Formula, Space group, System, measured, Functional, Remark, Result
ScZr7, Immm, -, -, MACE-MPA-0 (machine-learned potential), -, bulk modulus K 81 GPa
Ti2MoN3, Immm, at 12 GPa, -, DFT (PBEsol), -, density of states N(E) averaged over approximately E_F ± 0.2 eV 0.431 states/eV per atom
NbRuIr2, "P4/mmm, tetragonal", -, -, MACE-MPA-0 (machine-learned potential), -, polycrystalline shear modulus in the Voigt-Reuss-Hill approximation 183.4 GPa; E_VRH 466.2 GPa; C11 544.5 GPa; C12 255.1 GPa; C13 234.5 GPa; C33 518.1 GPa
C4H5NO3, "P212121, orthorhombic", -, -, rVV10, -, calculated E_gap 4.0 eV
Pd3IrTe6, "Cm, monoclinic", -, -, HSE06 hybrid DFT, doubtful: it includes the strain energy of another functional's geometry, E_form -0.3 eV atom⁻¹
Sr4CoAg3, R-3m, -, -, optB86b-vdW, not the ground state, density of states N(E) averaged over approximately E_F ± 0.2 eV 1.100 states/eV per atom; electron spin polarization in an energy window around E_F -37.64 %; maximum local spin moment 1.364 Bohr magnetons
FeCoPI, "Pmm2, orthorhombic", -, -, DFT-LDA, -, atomic volume 17 Å3/atom
Ir8Pt, "I4/mmm, tetragonal", -, -, PET-OMat-S (machine-learned potential), -, bulk modulus K 322 GPa
Ba2Ga3Ge, "Imm2, orthorhombic", on the lattice of Ba2Si3Ge, -, MS-B86bl, -, calculated E_gap 0.0 eV
MgCdCo2O4, Cmmm, -, -, DFT (PBEsol), -, E_form -1.1 eV atom⁻¹
Sn5C4O, "Immm, orthorhombic", -, -, DFT (PBEsol), -, bulk modulus K 147 GPa
Pr2Fe2O3Se2, "I4/mmm, tetragonal", +1.5% biaxial strain in the (001) plane, -, HSE06 hybrid DFT, -, total magnetic moment per atom 1.3 μ_B/atom
WMo2Ni2, "I4mm, tetragonal", -1.6% uniaxial strain along [001], -, r2SCAN meta-GGA, -, mean ε_trans 0.448 %
CaO6I2, "C2/c, monoclinic", -, "CaO6I2 (lautarite, P21/c): refractive index = 1.84 (at 589 nm)", DFT (PBEsol), -, lowest q = 0 optical phonon frequency ν_opt (minus sign if imaginary) 41.32 1/cm; average electronic part of the relative permittivity 4.221; polarization-averaged long-wavelength refractive index 2.054
Co4PtNi4, I4/mmm, -1.2% uniaxial strain along [100], -, DFT (PBEsol), -, total magnetic moment per atom 1.1 μ_B/atom
Heusler Co2FeSi, -, -1.5% uniaxial strain along [111], -, DFT (PBEsol), -, atomic volume 11 Å3/atom
WMo3VC5, "Amm2, orthorhombic", -, -, r2SCAN meta-GGA, -, density 9.504 g/cm^3; average distance from each atom to its closest neighbor 2.173 Å; a 2.803 Å; unit-cell parameter b 2.901 Å; length of lattice vector c 25.04 Å; average nearest-neighbor distance at the 6-coordinate V site 2.155 Å
MgCd3S4, "P21/m, monoclinic", -, -, DFT (PBEsol), -, E_form -0.8 eV atom⁻¹
KPdF6, "R-3m, rhombohedral", -, -, vdW-DF3-opt1, -, density of states N(E) averaged over approximately E_F ± 0.2 eV 1.114 states/eV per atom
RbFeGaF6, "P312, trigonal", -, -, LDA+U, -, total magnetic moment per atom 0.4 μ_B/atom
Ta2WTe3S3, "Cm, monoclinic", -, -, r²SCAN+D3(BJ), -, a 14.00 Å; unit-cell parameter b 3.483 Å; length of lattice vector c 9.344 Å; density 8.297 g/cm^3; average distance from each atom to its closest neighbor 2.529 Å; conventional unit cell angle β 115.8 °
U2RuGa8, P4/mmm, +0.8% uniaxial strain along [001], -, PBEsol+SOC, not the ground state; doubtful, total magnetic moment per atom 0.2 μ_B/atom
FeCo4Ni3, Pmm2, -, -, DFT (PBEsol), -, density of states N(E) averaged over approximately E_F ± 0.2 eV 1.052 states/eV per atom; electron spin polarization in an energy window around E_F -67.96 %; polycrystalline shear modulus in the Voigt-Reuss-Hill approximation 107.8 GPa; E_VRH 280.1 GPa; maximum local spin moment 2.488 Bohr magnetons; Poisson's ratio ν_H in the Hill approximation 0.299
Sm4SbSe3, "I4/mmm, tetragonal", -1% biaxial strain in the (001) plane, -, HISS, "doubtful: the cells may be in different spin or electronic states, so their differences needn't come from the stated change", maximum local spin moment 5.844 Bohr magnetons
MoSnS2Se2, R3m, at 3 GPa, -, rev-vdW-DF2, -, density of states N(E) averaged over approximately E_F ± 0.2 eV 0.300 states/eV per atom
ScGe2, Cmcm, +2.25% shear strain between [100] and [001], "unstrained ScGe2 (Cmcm): band gap = 0 eV (a metal, no gap)", HSE06 hybrid DFT, -, calculated E_gap 0.0 eV
SiGe4C3, "I-42m, tetragonal", +4.5% biaxial strain in the (100) plane, -, r2SCAN meta-GGA, -, strain energy 46.49 meV per atom; average of the two in-plane principal stresses (tension taken as positive) 11.08 GPa
Ba2VO3H, "Immm, orthorhombic", at 3 GPa, -, DFT (PBEsol), doubtful: it relaxed to a cell whose proportions differ from the given one's by over 8%, total magnetic moment per atom 0.0 μ_B/atom
LiNi5, "R32, rhombohedral", spins ferromagnetic, -, TM, -, total magnetic moment per atom 0.5 μ_B/atom
VCu, "Pm-3m, cubic", -, -, DFT-LDA, -, calculated E_gap 0.0 eV
Hf2AuAl, "I4/mmm, tetragonal", -, -, rSCAN, -, density of states N(E) averaged over approximately E_F ± 0.2 eV 0.814 states/eV per atom; Fermi velocity averaged over the Fermi surface 4.416 10⁵ m/s
Ca4CoNi3Ga8, "Cm, monoclinic", -, -, r2SCAN meta-GGA, -, density of states N(E) averaged over approximately E_F ± 0.4 eV 0.495 states/eV per atom